Relaxed structures from a DFT study of Sb on Cd's site in CdTe (F-43m)

They can include metastable forms and reference structures, such as a clean host or a free molecule. Learned potentials proposed many of the starting structures, and made any amorphous part.

A periodic cell (Cd26SbTe27, charge +2, net moment 1 μB), relaxed in HSE06 with forces of up to 0.14 eV/Å left:
54
Lattice="9.7754 0 -9.7754 0 9.7754 -9.7754 9.7754 9.7754 0" pbc="T T T"
Te 11.387 11.409 -17.931
Te 14.662 14.648 -17.905
Te 17.872 17.898 -17.867
Te 14.663 11.405 -14.664
Te 11.42 14.646 -14.67
Te 17.904 14.651 -14.659
Te 14.662 17.885 -14.664
Te 11.395 8.15 -14.644
Te 8.144 11.394 -14.636
Cd 6.535 6.534 -13.013
Cd 9.775 9.782 -13.003
Cd 13.021 13.017 -13.02
Te 11.464 17.897 -11.452
Te 11.4 4.912 -11.4
Te 8.143 8.147 -11.401
Te 14.649 8.15 -11.397
Te 4.91 11.398 -11.396
Te 11.4 11.401 -11.402
Te 17.926 11.425 -11.406
Te 8.156 14.653 -11.396
Te 14.662 14.652 -11.424
Cd 9.776 6.557 -9.775
Cd 6.545 9.786 -9.768
Cd 13.006 9.782 -9.776
Cd 9.776 13.021 -9.773
Sb 9.77 19.524 -9.781
Cd 6.46 3.321 -9.691
Cd 3.317 6.47 -9.704
Te 8.149 4.911 -8.153
Te 14.64 11.395 -8.154
Te 11.395 14.651 -8.153
Te 11.404 8.143 -8.147
Te 4.904 8.152 -8.149
Te 8.153 11.399 -8.146
Cd 3.264 3.277 -6.516
Cd 9.677 3.318 -6.458
Cd 0.065 6.472 -6.46
Cd 6.507 6.519 -6.503
Cd 13.018 6.53 -6.535
Cd 3.294 9.709 -6.475
Cd 9.776 9.776 -6.538
Cd 6.534 13.019 -6.529
Cd 6.442 0.086 -6.444
Te 4.887 4.881 -4.888
Te 8.156 8.144 -4.899
Te 11.404 11.393 -4.913
Cd 3.337 0.086 -3.329
Cd 0.096 3.321 -3.319
Cd 6.513 3.281 -3.256
Cd 3.275 6.521 -3.269
Cd 9.723 6.472 -3.305
Cd 6.482 9.71 -3.296
Cd 3.31 3.319 -0.084
Cd 6.468 6.475 -0.061

A periodic cell (Cd26SbTe27, charge +1), relaxed in HSE06 with forces of up to 0.11 eV/Å left:
54
Lattice="9.7754 0 -9.7754 0 9.7754 -9.7754 9.7754 9.7754 0" pbc="T T T"
Cd 16.254 16.273 -19.511
Te 11.358 11.386 -17.974
Te 14.633 14.61 -17.906
Te 17.753 17.878 -17.714
Cd 9.777 6.491 -16.224
Te 14.662 11.369 -14.661
Te 11.417 14.613 -14.693
Te 14.671 17.859 -14.658
Te 11.393 8.154 -14.649
Te 8.139 11.427 -14.62
Te 17.914 14.621 -14.629
Cd 9.815 16.274 -13.066
Cd 6.549 6.52 -13.002
Cd 13.064 6.563 -13.032
Cd 9.782 9.8 -13.009
Cd 13.044 13.024 -13.032
Te 11.618 17.876 -11.569
Te 11.417 4.928 -11.401
Te 8.152 8.159 -11.396
Te 14.682 8.158 -11.371
Te 4.936 11.427 -11.412
Te 11.406 11.417 -11.393
Te 17.949 11.457 -11.374
Te 14.698 14.62 -11.412
Te 8.178 14.723 -11.371
Cd 3.33 6.489 -9.77
Cd 9.783 6.558 -9.767
Cd 6.541 9.801 -9.763
Cd 13.026 9.794 -9.772
Cd 9.781 13.051 -9.767
Sb 9.751 19.395 -9.801
Cd 6.495 3.303 -9.68
Te 4.903 8.153 -8.153
Te 11.389 14.714 -8.16
Te 8.152 4.927 -8.132
Te 11.41 8.157 -8.139
Te 8.159 11.415 -8.139
Te 14.631 11.423 -8.128
Cd 3.245 3.334 -6.528
Cd 9.706 3.278 -6.5
Cd 13.019 6.517 -6.531
Cd 6.521 6.561 -6.484
Cd 3.26 9.74 -6.513
Cd 9.781 9.793 -6.518
Cd 6.518 13.022 -6.503
Cd 6.415 0.1 -6.399
Te 4.893 4.909 -4.882
Te 8.179 8.158 -4.864
Te 11.425 11.422 -4.915
Cd 3.38 0.098 -3.359
Cd 0.093 3.301 -3.279
Cd 6.548 3.345 -3.23
Cd 6.53 9.764 -3.242
Cd 3.279 3.281 -0.076

A periodic cell (Cd26SbTe27, net moment 1 μB), relaxed in HSE06:
54
Lattice="9.7754 0 -9.7754 0 9.7754 -9.7754 9.7754 9.7754 0" pbc="T T T"
Cd 12.934 12.944 -19.461
Cd 16.219 16.271 -19.471
Te 11.196 11.212 -18.13
Te 14.606 14.584 -17.896
Te 17.682 17.837 -17.64
Cd 12.926 9.861 -16.4
Cd 9.87 12.948 -16.389
Cd 16.293 13.042 -16.255
Cd 13.062 16.294 -16.263
Cd 9.789 6.532 -16.19
Te 14.617 11.375 -14.706
Te 11.427 14.59 -14.714
Te 11.425 8.191 -14.636
Te 8.188 11.501 -14.597
Te 17.94 14.621 -14.604
Te 14.707 17.894 -14.623
Cd 16.269 9.814 -13.054
Cd 9.855 16.277 -13.096
Cd 6.575 6.526 -12.978
Cd 13.062 6.588 -13
Cd 9.792 9.822 -13.005
Cd 13.069 13.045 -13.031
Te 11.692 17.836 -11.634
Te 11.461 4.925 -11.356
Te 8.18 8.174 -11.37
Te 14.692 8.186 -11.357
Te 11.424 11.441 -11.371
Te 4.955 11.5 -11.362
Te 17.895 11.467 -11.422
Te 14.725 14.622 -11.386
Te 8.206 14.776 -11.342
Cd 3.367 6.53 -9.759
Cd 6.546 9.822 -9.756
Cd 6.553 3.314 -9.66
Cd 9.805 6.553 -9.744
Cd 13.045 9.819 -9.742
Cd 9.802 13.087 -9.747
Te 8.196 4.927 -8.085
Te 4.918 8.191 -8.121
Te 11.441 8.164 -8.109
Te 8.18 11.439 -8.123
Te 14.656 11.454 -8.097
Te 11.412 14.756 -8.139
Cd 3.268 3.373 -6.503
Cd 6.552 6.589 -6.481
Cd 9.812 9.818 -6.502
Cd 6.459 0.16 -6.343
Te 4.916 4.952 -4.856
Te 8.195 8.188 -4.852
Te 11.455 11.451 -4.889
Cd 3.434 0.153 -3.314
Cd 0.109 3.309 -3.22
Cd 6.579 3.392 -3.196
Sb 9.285 9.095 -0.487

A periodic cell (Cd26SbTe27, charge -1), relaxed in HSE06:
54
Lattice="9.7754 0 -9.7754 0 9.7754 -9.7754 9.7754 9.7754 0" pbc="T T T"
Cd 16.282 16.313 -19.493
Te 11.441 11.218 -18.035
Te 14.616 14.6 -17.96
Te 17.874 17.833 -17.739
Cd 16.255 13.037 -16.269
Cd 13.134 9.824 -16.225
Cd 19.459 16.177 -16.114
Te 11.365 14.508 -14.809
Te 14.669 17.913 -14.792
Te 11.422 8.13 -14.683
Te 8.149 11.397 -14.686
Te 14.679 11.44 -14.549
Te 17.771 14.627 -14.517
Cd 9.796 9.773 -13.057
Cd 13.056 6.567 -13.001
Cd 6.621 13.123 -13.035
Cd 13.08 13.179 -12.961
Cd 16.393 9.921 -12.879
Cd 19.4 13.002 -12.903
Cd 16.076 16.289 -12.935
Te 12.002 17.613 -11.986
Te 8.122 8.133 -11.458
Te 4.927 11.442 -11.502
Te 11.384 4.902 -11.427
Te 14.685 8.175 -11.37
Te 11.398 11.417 -11.428
Te 8.217 14.779 -11.416
Te 18.029 11.352 -11.162
Te 14.459 14.825 -11.198
Cd 16.234 13.098 -10.04
Cd 9.73 6.521 -9.777
Cd 6.512 9.793 -9.846
Cd 13.014 9.811 -9.755
Cd 9.76 13.046 -9.81
Sb 10.383 18.676 -9.667
Cd 2.699 7.065 -9.175
Te 8.098 4.847 -8.201
Te 11.365 8.151 -8.162
Te 8.099 11.426 -8.182
Te 14.668 11.465 -8.2
Te 4.996 8.19 -8.073
Te 11.301 14.586 -8.028
Cd 9.728 3.142 -6.693
Cd 16.247 9.844 -6.566
Cd 3.32 3.283 -6.518
Cd 6.601 6.499 -6.484
Cd 12.982 6.483 -6.547
Cd 9.744 9.807 -6.542
Te 11.296 11.542 -4.952
Te 4.911 4.913 -4.865
Te 8.126 8.213 -4.86
Cd 3.317 0.224 -3.539
Cd 9.853 6.548 -3.416
Cd 3.231 3.225 -0.09

A periodic cell (Cd26SbTe27, charge -2, net moment 1 μB), relaxed in HSE06 with forces of up to 0.12 eV/Å left:
54
Lattice="9.7754 0 -9.7754 0 9.7754 -9.7754 9.7754 9.7754 0" pbc="T T T"
Cd 16.216 16.258 -19.439
Te 11.192 11.191 -18.128
Te 14.55 14.612 -17.857
Te 17.901 17.877 -17.899
Cd 9.924 12.972 -16.403
Cd 12.926 9.959 -16.321
Cd 16.228 13.03 -16.233
Cd 19.445 16.258 -16.212
Cd 12.969 16.278 -16.147
Te 14.805 17.945 -14.791
Te 11.365 8.169 -14.673
Te 8.173 11.458 -14.672
Te 14.594 11.431 -14.575
Te 11.264 14.65 -14.626
Te 17.845 14.62 -14.56
Cd 13.009 6.604 -13.005
Cd 9.759 9.815 -13.014
Cd 13.038 13.21 -12.971
Cd 9.671 3.23 -12.888
Cd 16.347 9.935 -12.922
Cd 16.166 16.269 -12.945
Te 12.382 17.431 -12.366
Te 11.383 4.924 -11.384
Te 8.117 8.155 -11.399
Te 14.678 8.167 -11.363
Te 11.401 11.425 -11.377
Te 4.912 11.533 -11.37
Te 8.119 14.677 -11.339
Te 18.119 11.229 -11.206
Te 14.6 14.729 -11.221
Sb 10.199 18.049 -10.315
Cd 16.38 13.011 -9.975
Cd 6.474 9.796 -9.791
Cd 12.867 3.21 -9.666
Cd 9.741 6.548 -9.725
Cd 13.038 9.809 -9.732
Cd 9.754 13.037 -9.736
Cd 2.836 7.01 -9.533
Te 14.698 11.464 -8.173
Te 8.142 4.848 -8.145
Te 4.873 8.233 -8.064
Te 11.41 8.15 -8.102
Te 8.101 11.403 -8.113
Te 11.344 14.664 -8.088
Cd 6.603 0.081 -6.594
Cd 3.3 3.323 -6.555
Cd 6.542 6.52 -6.54
Cd 9.777 9.792 -6.487
Te 4.878 4.939 -4.867
Te 8.082 8.21 -4.876
Te 11.357 11.54 -4.936
Cd 3.462 0.326 -3.49
Cd 6.562 3.33 -3.27
Cd 9.685 6.796 -3.051

A periodic cell (Cd26SbTe27, net moment 1 μB), relaxed in HSE06 with forces of up to 0.17 eV/Å left:
54
Lattice="9.7754 0 -9.7754 0 9.7754 -9.7754 9.7754 9.7754 0" pbc="T T T"
Cd 12.943 12.96 -19.472
Cd 16.22 16.274 -19.487
Te 11.21 11.23 -18.122
Te 14.612 14.591 -17.899
Te 17.674 17.829 -17.643
Cd 12.932 9.86 -16.396
Cd 9.862 12.96 -16.386
Cd 16.293 13.036 -16.262
Cd 13.053 16.3 -16.274
Cd 9.776 6.519 -16.194
Te 14.627 11.369 -14.699
Te 11.428 14.595 -14.712
Te 11.412 8.186 -14.648
Te 8.181 11.494 -14.608
Te 17.94 14.606 -14.599
Te 14.699 17.893 -14.628
Cd 9.852 16.282 -13.093
Cd 6.564 6.516 -12.989
Cd 13.053 6.585 -13.015
Cd 9.783 9.815 -13.013
Cd 16.28 9.807 -13.043
Cd 13.064 13.036 -13.034
Te 11.693 17.833 -11.634
Te 11.451 4.924 -11.367
Te 8.167 8.167 -11.383
Te 14.683 8.181 -11.365
Te 11.416 11.433 -11.38
Te 17.921 11.426 -11.394
Te 4.949 11.494 -11.372
Te 14.728 14.607 -11.388
Te 8.201 14.771 -11.351
Cd 3.366 6.516 -9.767
Cd 9.795 6.551 -9.755
Cd 6.539 9.816 -9.765
Cd 13.039 9.814 -9.751
Cd 9.794 13.081 -9.756
Cd 6.559 3.293 -9.668
Te 8.186 4.925 -8.095
Te 4.91 8.185 -8.132
Te 11.43 8.164 -8.12
Te 8.174 11.433 -8.132
Te 14.644 11.449 -8.106
Te 11.401 14.751 -8.15
Cd 3.255 3.368 -6.514
Cd 6.544 6.587 -6.488
Cd 9.802 9.813 -6.508
Cd 6.45 0.157 -6.357
Te 4.907 4.944 -4.869
Te 8.192 8.182 -4.857
Te 11.445 11.446 -4.898
Cd 3.422 0.153 -3.321
Cd 0.1 3.287 -3.211
Cd 6.573 3.386 -3.208
Sb 9.325 9.083 -0.443

A periodic cell (Cd26SbTe27, charge -3), relaxed in HSE06 with forces of up to 0.14 eV/Å left:
54
Lattice="9.7754 0 -9.7754 0 9.7754 -9.7754 9.7754 9.7754 0" pbc="T T T"
Cd 12.876 13.049 -19.368
Cd 16.27 16.265 -19.386
Te 18.175 17.905 -18.157
Te 11.173 11.272 -18.072
Te 14.549 14.681 -17.778
Cd 12.918 9.941 -16.348
Cd 9.926 13.026 -16.32
Cd 19.428 16.272 -16.259
Cd 16.226 13.046 -16.2
Cd 12.963 16.375 -16.017
Te 14.988 18.048 -14.98
Te 11.357 8.159 -14.667
Te 8.156 11.436 -14.691
Te 14.577 11.416 -14.568
Te 11.225 14.715 -14.537
Te 17.822 14.68 -14.542
Cd 13.006 6.61 -12.978
Cd 9.736 9.805 -13.019
Cd 12.984 13.178 -12.979
Cd 16.076 16.385 -12.982
Cd 9.631 3.276 -12.853
Cd 16.353 9.945 -12.895
Te 12.62 17.533 -12.661
Cd 9.658 16.5 -12.568
Te 8.086 8.165 -11.375
Te 11.379 11.395 -11.354
Te 11.371 4.95 -11.345
Te 14.687 8.159 -11.327
Te 4.902 11.566 -11.287
Te 8.025 14.534 -11.276
Te 14.545 14.757 -11.258
Te 18.061 11.304 -11.163
Sb 10.626 18.203 -10.637
Cd 16.308 13.066 -9.931
Cd 9.715 6.565 -9.687
Cd 6.417 9.759 -9.733
Cd 13.044 9.804 -9.702
Cd 9.705 12.963 -9.674
Cd 12.591 16.532 -9.685
Te 8.109 4.881 -8.101
Te 4.781 8.152 -8.098
Te 11.393 8.166 -8.058
Te 14.709 11.454 -8.144
Te 8.064 11.335 -8.03
Te 11.316 14.559 -8.032
Cd 6.849 0.028 -6.844
Cd 3.294 3.284 -6.496
Cd 6.529 6.612 -6.511
Cd 9.767 9.756 -6.372
Te 4.869 4.949 -4.855
Te 11.325 11.563 -4.868
Te 8.1 8.157 -4.761
Cd 3.608 0.444 -3.558
Cd 6.513 3.278 -3.289

A periodic cell (Cd26SbTe27, charge -1, net moment 2 μB), relaxed in HSE06:
54
Lattice="9.7754 0 -9.7754 0 9.7754 -9.7754 9.7754 9.7754 0" pbc="T T T"
Cd 12.874 12.972 -19.449
Te 11.186 11.172 -18.147
Te 14.574 14.598 -17.887
Te 17.682 17.919 -17.678
Cd 12.912 9.895 -16.37
Cd 9.841 12.929 -16.449
Cd 9.663 6.561 -16.186
Cd 16.245 13.043 -16.233
Cd 13.011 16.298 -16.241
Te 11.37 14.561 -14.741
Te 14.687 17.946 -14.68
Te 11.368 8.196 -14.645
Te 14.634 11.348 -14.645
Te 8.148 11.516 -14.619
Te 17.895 14.604 -14.573
Cd 6.486 6.529 -13.001
Cd 12.996 6.593 -12.994
Cd 9.742 9.835 -13.012
Cd 13.04 13.06 -13.043
Cd 9.678 3.195 -12.872
Cd 16.357 9.894 -12.925
Te 12.027 17.642 -12.038
Te 11.383 4.901 -11.383
Te 8.129 8.167 -11.389
Te 14.651 8.185 -11.366
Te 11.384 11.446 -11.373
Te 4.937 11.549 -11.363
Te 14.74 14.565 -11.383
Te 8.158 14.806 -11.344
Te 18.134 11.171 -11.2
Sb 10.001 18.104 -10.009
Cd 3.356 6.531 -9.807
Cd 6.517 9.831 -9.774
Cd 16.445 12.927 -9.85
Cd 9.767 13.111 -9.757
Cd 9.759 6.536 -9.748
Cd 16.192 6.552 -9.65
Cd 13.028 9.825 -9.735
Te 11.349 14.822 -8.169
Te 8.133 4.885 -8.14
Te 4.875 8.206 -8.146
Te 11.401 8.16 -8.121
Te 8.142 11.455 -8.128
Te 14.623 11.514 -8.144
Cd 3.215 3.427 -6.568
Cd 6.524 6.578 -6.53
Cd 9.79 9.82 -6.505
Cd 6.43 0.194 -6.423
Te 4.869 4.974 -4.877
Te 8.139 8.199 -4.881
Te 11.371 11.546 -4.933
Cd 3.448 0.339 -3.437
Cd 9.788 6.518 -3.349
Cd 6.559 3.428 -3.223

A periodic cell (Cd26SbTe27, charge +3), relaxed in DD-RSH-CAM:
54
Lattice="9.7754 0 -9.7754 0 9.7754 -9.7754 9.7754 9.7754 0" pbc="T T T"
Te 17.959 17.948 -17.961
Te 11.382 11.381 -17.931
Te 14.681 14.666 -17.892
Te 14.666 11.432 -14.66
Te 11.429 14.667 -14.651
Te 17.899 14.664 -14.672
Te 14.663 17.886 -14.663
Te 11.395 8.154 -14.627
Te 8.152 11.386 -14.625
Cd 6.536 6.537 -13.012
Cd 9.771 9.776 -12.986
Cd 13.004 13.013 -13.006
Te 11.394 4.917 -11.388
Te 8.142 8.139 -11.404
Te 14.629 8.154 -11.397
Te 4.915 11.387 -11.385
Te 11.398 11.393 -11.402
Te 17.947 11.374 -11.39
Te 8.154 14.618 -11.396
Te 14.649 14.663 -11.432
Te 11.365 17.948 -11.366
Sb 9.779 0.02 -9.771
Cd 9.775 6.573 -9.774
Cd 6.564 9.78 -9.775
Cd 12.988 9.779 -9.774
Cd 9.776 12.995 -9.774
Cd 6.434 3.347 -9.664
Cd 3.331 6.447 -9.655
Te 8.156 4.917 -8.162
Te 4.919 8.157 -8.155
Te 14.632 11.386 -8.165
Te 11.394 14.619 -8.156
Te 11.407 8.139 -8.147
Te 8.152 11.394 -8.149
Cd 9.78 9.775 -6.562
Cd 3.276 3.269 -6.509
Cd 6.503 6.509 -6.507
Cd 13.016 6.539 -6.537
Cd 6.551 13.014 -6.54
Cd 6.43 0.117 -6.433
Cd 9.644 3.354 -6.419
Cd 0.119 6.45 -6.446
Cd 3.335 9.665 -6.437
Te 4.886 4.881 -4.888
Te 8.154 8.151 -4.925
Te 11.396 11.384 -4.926
Cd 3.346 0.117 -3.342
Cd 0.132 3.349 -3.349
Cd 6.498 3.269 -3.264
Cd 3.271 6.509 -3.268
Cd 9.658 6.453 -3.323
Cd 6.448 9.664 -3.331
Cd 3.344 3.35 -0.107
Cd 6.45 6.451 -0.118

A periodic cell (Cd26SbTe27, charge +2, net moment 1 μB), relaxed in DD-RSH-CAM:
54
Lattice="9.7754 0 -9.7754 0 9.7754 -9.7754 9.7754 9.7754 0" pbc="T T T"
Te 11.391 11.416 -17.929
Te 14.662 14.649 -17.901
Te 17.86 17.892 -17.854
Te 14.663 11.409 -14.664
Te 11.424 14.647 -14.669
Te 17.9 14.652 -14.659
Te 14.662 17.88 -14.664
Te 11.394 8.151 -14.64
Te 8.146 11.394 -14.631
Cd 6.536 6.534 -13.013
Cd 9.775 9.781 -13
Cd 13.02 13.017 -13.019
Te 11.477 17.891 -11.464
Te 11.399 4.917 -11.399
Te 8.143 8.146 -11.402
Te 14.646 8.152 -11.395
Te 4.915 11.397 -11.395
Te 11.4 11.402 -11.402
Te 17.923 11.434 -11.409
Te 8.157 14.65 -11.394
Te 14.663 14.652 -11.428
Cd 9.775 6.56 -9.775
Cd 6.548 9.785 -9.768
Cd 13.003 9.781 -9.777
Cd 9.776 13.018 -9.773
Sb 9.769 19.511 -9.783
Cd 6.455 3.326 -9.687
Cd 3.321 6.466 -9.703
Te 8.15 4.915 -8.154
Te 4.907 8.152 -8.151
Te 14.635 11.394 -8.155
Te 11.394 14.649 -8.155
Te 11.405 8.143 -8.147
Te 8.153 11.4 -8.146
Cd 3.263 3.278 -6.517
Cd 9.675 3.322 -6.453
Cd 0.067 6.467 -6.456
Cd 6.507 6.52 -6.502
Cd 13.017 6.531 -6.535
Cd 3.298 9.706 -6.472
Cd 9.776 9.776 -6.543
Cd 6.534 13.018 -6.53
Cd 6.436 0.09 -6.438
Te 4.887 4.881 -4.888
Te 8.157 8.146 -4.902
Te 11.403 11.392 -4.918
Cd 3.343 0.09 -3.336
Cd 0.099 3.326 -3.324
Cd 6.514 3.282 -3.255
Cd 3.275 6.521 -3.269
Cd 9.721 6.469 -3.309
Cd 6.479 9.708 -3.299
Cd 3.316 3.324 -0.088
Cd 6.464 6.471 -0.062

A periodic cell (Cd26SbTe27, charge +1), relaxed in DD-RSH-CAM:
54
Lattice="9.7754 0 -9.7754 0 9.7754 -9.7754 9.7754 9.7754 0" pbc="T T T"
Cd 16.252 16.273 -19.508
Te 11.349 11.381 -17.983
Te 14.631 14.608 -17.904
Te 17.739 17.88 -17.696
Cd 9.774 6.49 -16.222
Te 14.661 11.37 -14.663
Te 11.419 14.611 -14.694
Te 14.671 17.851 -14.658
Te 11.392 8.155 -14.647
Te 8.14 11.428 -14.613
Te 17.91 14.619 -14.628
Cd 9.819 16.274 -13.068
Cd 6.549 6.52 -13.002
Cd 13.065 6.563 -13.032
Cd 9.782 9.798 -13.007
Cd 13.043 13.022 -13.032
Te 11.636 17.878 -11.583
Te 11.417 4.932 -11.4
Te 8.152 8.158 -11.396
Te 14.681 8.16 -11.369
Te 4.942 11.428 -11.411
Te 11.406 11.418 -11.393
Te 17.952 11.459 -11.369
Te 14.699 14.619 -11.416
Te 8.181 14.728 -11.368
Cd 3.332 6.487 -9.773
Cd 9.783 6.56 -9.767
Cd 6.543 9.799 -9.763
Cd 13.024 9.794 -9.77
Cd 9.782 13.051 -9.766
Sb 9.747 19.37 -9.805
Cd 6.493 3.305 -9.679
Te 4.905 8.154 -8.154
Te 11.388 14.718 -8.162
Te 8.152 4.931 -8.132
Te 11.412 8.156 -8.137
Te 8.16 11.416 -8.139
Te 14.627 11.425 -8.128
Cd 3.244 3.337 -6.529
Cd 9.703 3.278 -6.499
Cd 13.019 6.515 -6.531
Cd 6.522 6.562 -6.483
Cd 3.259 9.737 -6.514
Cd 9.782 9.793 -6.521
Cd 6.518 13.02 -6.505
Cd 6.405 0.106 -6.388
Te 4.893 4.91 -4.881
Te 8.181 8.16 -4.865
Te 11.425 11.423 -4.919
Cd 3.391 0.104 -3.368
Cd 0.094 3.303 -3.28
Cd 6.551 3.349 -3.227
Cd 6.529 9.763 -3.244
Cd 3.279 3.281 -0.078

A periodic cell (Cd26SbTe27, net moment 1 μB), relaxed in DD-RSH-CAM with forces of up to 0.11 eV/Å left:
54
Lattice="9.7754 0 -9.7754 0 9.7754 -9.7754 9.7754 9.7754 0" pbc="T T T"
Cd 12.928 12.938 -19.458
Cd 16.22 16.272 -19.47
Te 11.178 11.193 -18.148
Te 14.604 14.582 -17.899
Te 17.688 17.847 -17.644
Cd 12.92 9.863 -16.406
Cd 9.873 12.941 -16.395
Cd 16.292 13.041 -16.255
Cd 13.062 16.293 -16.263
Cd 9.789 6.534 -16.191
Te 14.616 11.371 -14.707
Te 11.424 14.589 -14.716
Te 11.427 8.193 -14.637
Te 8.191 11.506 -14.596
Te 17.942 14.62 -14.603
Te 14.707 17.893 -14.623
Cd 16.272 9.815 -13.051
Cd 9.856 16.279 -13.094
Cd 6.576 6.525 -12.977
Cd 13.063 6.588 -13
Cd 9.792 9.822 -13.006
Cd 13.069 13.044 -13.032
Te 11.688 17.847 -11.628
Te 11.464 4.925 -11.354
Te 8.181 8.175 -11.37
Te 14.694 8.187 -11.357
Te 11.424 11.442 -11.372
Te 4.956 11.505 -11.359
Te 17.906 11.46 -11.411
Te 14.726 14.621 -11.385
Te 8.208 14.78 -11.34
Cd 3.366 6.532 -9.759
Cd 6.546 9.822 -9.756
Cd 6.557 3.311 -9.659
Cd 9.805 6.552 -9.744
Cd 13.044 9.818 -9.742
Cd 9.802 13.086 -9.747
Te 8.198 4.928 -8.081
Te 4.917 8.194 -8.119
Te 11.441 8.164 -8.109
Te 8.18 11.44 -8.123
Te 14.655 11.454 -8.098
Te 11.41 14.759 -8.141
Cd 3.266 3.373 -6.505
Cd 6.553 6.59 -6.48
Cd 9.811 9.817 -6.503
Cd 6.46 0.163 -6.343
Te 4.916 4.951 -4.857
Te 8.195 8.19 -4.85
Te 11.454 11.451 -4.89
Cd 3.435 0.157 -3.313
Cd 0.11 3.306 -3.216
Cd 6.58 3.394 -3.195
Sb 9.281 9.088 -0.491

A periodic cell (Cd26SbTe27, charge -1), relaxed in DD-RSH-CAM with forces of up to 0.13 eV/Å left:
54
Lattice="9.7754 0 -9.7754 0 9.7754 -9.7754 9.7754 9.7754 0" pbc="T T T"
Cd 16.284 16.316 -19.492
Te 11.429 11.205 -18.05
Te 14.615 14.599 -17.962
Te 17.883 17.843 -17.745
Cd 16.255 13.037 -16.268
Cd 13.133 9.825 -16.23
Cd 19.459 16.177 -16.116
Te 11.36 14.502 -14.81
Te 14.672 17.914 -14.795
Te 11.424 8.131 -14.687
Te 8.149 11.399 -14.685
Te 14.677 11.44 -14.544
Te 17.769 14.628 -14.512
Cd 9.796 9.772 -13.059
Cd 13.056 6.568 -13.001
Cd 6.623 13.125 -13.033
Cd 13.082 13.185 -12.956
Cd 16.398 9.925 -12.872
Cd 19.396 12.998 -12.896
Cd 16.068 16.287 -12.929
Te 12.006 17.617 -11.981
Te 8.123 8.131 -11.461
Te 4.927 11.444 -11.501
Te 11.383 4.903 -11.428
Te 14.687 8.177 -11.371
Te 11.401 11.418 -11.431
Te 8.219 14.785 -11.414
Te 14.446 14.836 -11.178
Te 18.042 11.341 -11.142
Cd 16.234 13.098 -10.045
Cd 9.729 6.519 -9.777
Cd 6.513 9.791 -9.849
Cd 13.016 9.811 -9.755
Cd 9.76 13.044 -9.813
Sb 10.376 18.674 -9.674
Cd 2.706 7.058 -9.176
Te 8.095 4.843 -8.204
Te 11.366 8.151 -8.162
Te 8.098 11.427 -8.183
Te 14.672 11.469 -8.206
Te 5.004 8.189 -8.073
Te 11.301 14.579 -8.029
Cd 9.727 3.135 -6.701
Cd 16.25 9.848 -6.57
Cd 3.324 3.282 -6.519
Cd 6.603 6.496 -6.483
Cd 12.981 6.481 -6.546
Cd 9.743 9.806 -6.542
Te 11.29 11.549 -4.953
Te 4.911 4.914 -4.863
Te 8.123 8.217 -4.857
Cd 3.317 0.228 -3.542
Cd 9.854 6.549 -3.416
Cd 3.226 3.221 -0.089

A periodic cell (Cd26SbTe27, charge -2, net moment 1 μB), relaxed in DD-RSH-CAM with forces of up to 0.12 eV/Å left:
54
Lattice="9.7754 0 -9.7754 0 9.7754 -9.7754 9.7754 9.7754 0" pbc="T T T"
Cd 16.219 16.261 -19.438
Te 11.172 11.171 -18.147
Te 14.546 14.614 -17.857
Te 17.913 17.89 -17.911
Cd 9.926 12.965 -16.411
Cd 12.921 9.963 -16.327
Cd 16.227 13.029 -16.233
Cd 19.444 16.26 -16.215
Cd 12.966 16.277 -16.14
Te 14.811 17.947 -14.795
Te 11.367 8.171 -14.676
Te 8.177 11.462 -14.672
Te 14.591 11.43 -14.571
Te 11.252 14.649 -14.621
Te 17.844 14.622 -14.556
Cd 13.009 6.605 -13.005
Cd 9.76 9.814 -13.015
Cd 13.038 13.216 -12.968
Cd 9.668 3.225 -12.881
Cd 16.353 9.938 -12.917
Cd 16.158 16.268 -12.941
Te 12.381 17.435 -12.365
Te 11.384 4.925 -11.385
Te 8.117 8.153 -11.401
Te 14.681 8.169 -11.365
Te 11.405 11.425 -11.38
Te 4.911 11.539 -11.365
Te 8.118 14.676 -11.339
Te 18.135 11.214 -11.187
Te 14.591 14.735 -11.203
Sb 10.2 18.058 -10.316
Cd 16.384 13.006 -9.977
Cd 6.473 9.793 -9.792
Cd 12.859 3.205 -9.663
Cd 9.74 6.546 -9.725
Cd 13.04 9.809 -9.732
Cd 9.755 13.035 -9.737
Cd 2.843 7.005 -9.533
Te 14.7 11.468 -8.177
Te 8.141 4.844 -8.146
Te 11.412 8.149 -8.102
Te 4.876 8.234 -8.059
Te 8.101 11.402 -8.114
Te 11.346 14.662 -8.088
Cd 6.609 0.086 -6.6
Cd 3.302 3.322 -6.555
Cd 6.543 6.517 -6.541
Cd 9.777 9.79 -6.486
Te 4.877 4.941 -4.866
Te 8.077 8.211 -4.877
Te 11.352 11.546 -4.936
Cd 3.466 0.331 -3.494
Cd 6.562 3.33 -3.271
Cd 9.682 6.795 -3.054
